HSE run on ScHCl2 (C2/m) finished: computed energy band gap = 4.33 eV
r²SCAN run on Eu-Ag compound EuAg5 (P6/mmm) finished: computed energy band gap = 0.00 eV
G0W0 with spin-orbit coupling run on rubidium lanthanum sulfide RbLaS2 (R-3m) finished: computed energy band gap = 4.06 eV [lab value: RbLaS2 (R-3m): band gap 3.84 eV (doped, band edge in photoluminescence excitation)]
HSE run on GeBr2 (Pmn2_1) finished: computed energy band gap = 2.43 eV